GGA-PBEsol run on MnCuAl2 (P4/mmm) finished: computed band gap = 0.00 eV
LDA+SOC run on LiBrF4 (I-4, no. 82) finished: computed band gap = 3.18 eV
HSE06 run on BaVZnF6 (P312, no. 149) finished: computed band gap = 2.76 eV
evGW0@r²SCAN run on Sc2InYN4 (P4mm, no. 99) finished: computed band gap = 1.34 eV
DD-RSH-CAM run on NaLi2BiI6 (R3, no. 146) finished: computed band gap = 4.17 eV
GLLB-SC run on HP3-silicon disulfide, -3% uniaxial strain along [001] finished: computed band gap = 5.44 eV
HSE06 run on Ba2AgCuTe2F2 (P-4m2, no. 115) finished: computed band gap = 2.40 eV
HSE06 run on ordered NbAs0.25P0.75 (C2, no. 5) finished: computed band gap = 0.00 eV
BEEF-vdW run on Pb5SSeTe3 (R3m) finished: computed band gap = 0.83 eV
DD-RSH-CAM run on ScC3O6H3 (R3m, no. 160) finished: computed band gap = 7.56 eV
optB88-vdW run on Mo3Si4C7 (R3m, no. 160) finished: computed band gap = 0.00 eV
BEEF-vdW run on Zr2PtSe3STe2 (Cm) finished: computed band gap = 0.17 eV
HISS run on La4CSeS2 (P2/m, no. 10), on the lattice of Y4CSeS2 finished: computed band gap = 0.00 eV
HSE06 run on Zn3S2Se (R3m, no. 160), +3% biaxial strain in the (0001) plane finished: computed band gap = 2.72 eV
PBEsol+SOC run on Fr2PdPtH4 (Amm2, no. 38) finished: computed band gap = 0.00 eV
HSE06 run on barium aluminate (C2, no. 5), -3.6% uniaxial strain along [001] finished: computed band gap = 5.97 eV; vs measured: BaAl2O4 (P63): optical gap = 6.5 eV (roughly, at 10 K, by ultraviolet excitation spectroscopy, on a powder)
SG4 run on ScAlSi2O7 (C2, no. 5) finished: computed band gap = 4.59 eV
BEEF-vdW run on Ru2CuAl3 (Pm, no. 6), on the lattice of Ag2CuAl3 finished: computed band gap = 0.00 eV
DD-PBE0+SOC run on YWN3 (R3c), -3% uniaxial strain along [11-20], other dimensions held finished: computed band gap = 1.97 eV
HSE06 run on MnGaGe (P4/nmm), -2.4% uniaxial strain along [100] finished: computed band gap = 0.00 eV
AM05 run on TeSeO6 (R-3, no. 148), +2.4% uniaxial strain along [0001] finished: computed band gap = 0.99 eV
AM05 run on Hf2VNbN4 (P3m1, no. 156) finished: computed band gap = 0.00 eV
HSE06+D3(BJ) run on ordered Hf0.8Ti0.2S1.2Se0.8 (P3m1, no. 156) finished: computed band gap = 0.86 eV
r²SCANh run on RbCuS (I4/mmm, no. 139), started as I4/mmm finished: computed band gap = 2.51 eV